DFT results

| Compound | Space group | Case | Functional | Remark | Result | observed |
|---|---|---|---|---|---|---|
| Ba2BiFeS5 | Pnma | - | PBE+D3 | - | formation energy -1.26 eV per atom | - |
| tetragonal strontium carbide | - | - | r2SCAN meta-GGA | - | lattice constant a 4.101 Å; lattice constant c 6.805 Å | a = 4.11, c = 6.68 Å (tetragonal) |
| monoclinic KYbSiS₄ | P2₁ | - | AM05 | - | net magnetic moment 0.14 μB per atom | - |
| perovskite dysprosium orthoferrite | - | - | B3LYP | of the electrons alone, at long wavelengths | refractive index 2.30; birefringence 0.0592 | size of the birefringence = 0.034 (orthorhombic perovskite, at 633 nm) |
| Sn2P2S6 | Pc | - | B3LYP | it relaxed far from the starting structure | computed band gap 3.87 eV | - |
| monoclinic yttrium chloride | C2/m | - | HSE06 hybrid DFT | - | formation energy -2.51 eV per atom | formation enthalpy = -982 kJ/mol (298 K) |
| KFeO2 | Pbca | - | PET-OMATPES (a learned potential that was trained on r2SCAN), at its own relaxed structure and not DFT's | - | formation energy -1.72 eV per atom | formation enthalpy = -691 kJ/mol (298 K, thermochemical tables) |
| ZrSiS | P4/nmm | - | r2SCAN meta-GGA | - | cohesive energy 5.79 eV per atom | - |
| monoclinic Pb₂Nb₂O₃(SeO₃)₄ | C2/c | on the r2SCAN structure | DD-r2SCANH with spin-orbit coupling | - | computed least direct gap 4.74 eV | - |
| cubic perovskite potassium nickel trifluoride | - | - | r2SCAN+D3 | - | lattice constant a 3.982 Å | a = 4.011 Å (cubic, single crystal, 295.6 K, X-ray Bond technique) |
| tetragonal InPS₄ | I-4 | - | PBE+D3 | - | computed least direct gap 2.42 eV | band gap = 3.44 eV |
| C15 ZrCo2 | Fd-3m | - | rVV10 | - | lattice constant a 6.937 Å | a = 6.9 Å (C15) |
| cubic iron monoaluminide | Pm-3m | - | vdW-DF-cx | - | lattice constant a 2.852 Å | a = 2.903 Å (CsCl type) |
| monoclinic strontium aluminate | - | - | DFT (PBE) | - | formation energy -3.04 eV per atom | formation enthalpy = -554.98 kcal/mol (298 K) |
| D03 Fe₃Ga | - | - | optB88-vdW | - | spin moment of Fe 2.42 μB | ordered moment = 2.5 μB (for Fe) |
| orthorhombic BaBr2 | Pnma | - | HSE06 hybrid DFT | - | volume 35.0 Å³ per atom | volume = 33.90 Å³/atom (diffraction) |
| monoclinic KSb | P2₁/c | on the r2SCAN+rVV10 structure | r2SCANh | - | computed band gap 1.37 eV | band gap = 0.9 eV |
| spinel LiTi2O4 | Fd-3m | - | HSEsol | - | formation energy -3.05 eV per atom | - |
| 1:2 ordered perovskite barium magnesium tantalate | - | - | revPBE | - | volume 14.3 Å³ per atom | volume = 13.65 Å³/atom (diffraction) |
| CsErZnTe3 | Cmcm | - | r2SCAN meta-GGA | - | volume 36.4 Å³ per atom | volume = 35.01 Å³/atom (153 K, diffraction) |
| ferroelectric sodium nitrite | - | - | MS2 | without LO-TO splitting | highest zone-center phonon frequency 1354 cm⁻¹ | highest zone-centre phonon = 1320 cm⁻¹ (ferroelectric, 298 K, A1 internal mode nu1, only TO modes listed) |
| LaOs2 | P63/mmc | - | RPBE | - | net magnetic moment 0.00 μB per atom | - |
| D022 niobium trialuminide | - | on the r2SCAN structure | RPA | - | formation energy -0.46 eV per atom | - |
| cuprostibite (dicopper antimonide) | - | - | r2SCAN0 | - | lattice constant a 3.985 Å; lattice constant c 6.119 Å | a = 4, c = 6.103 Å (C38 type, tetragonal, X-ray diffraction) |
| cubic Laves phase LaRh₂ | - | - | r2SCAN+rVV10 | - | volume 18.4 Å³ per atom | volume = 18.49 Å³/atom (diffraction) |
| B2 ScRu | - | - | HSE06 hybrid DFT | - | lattice constant a 3.186 Å | a = 3.203 Å (experimental lattice constant quoted from earlier work) |
| monoclinic K₃Cr₂P₃S₁₂ | P2₁/c | - | r2SCAN+D4 | - | lattice constant a 9.742 Å; lattice constant b 12.058 Å; lattice constant c 19.324 Å; cell angle β 113.72 degrees | - |
| delafossite PdCrO₂ | - | - | rev-vdW-DF2 | - | spin moment of Cr 2.18 μB | ordered moment = 2.2 μB (for Cr, at 2 K, by neutron diffraction, on a single crystal) |
| CaC2-type lutetium dicarbide | - | - | r2SCAN meta-GGA | - | volume 12.7 Å³ per atom | - |
| hexagonal InGaO₃ | - | - | r2SCAN meta-GGA | - | lattice constant c 12.047 Å | a = 3.31, c = 12.039 Å (diffraction) |
| defect chalcopyrite HgIn₂Te₄ | - | - | LAK | - | lattice constant a 6.495 Å; lattice constant c 12.839 Å | a = 6.18, c = 12.3 Å |
| orthorhombic cesium chromate | Pnma | - | HSEsol | - | volume 20.6 Å³ per atom | volume = 20.71 Å³/atom (diffraction) |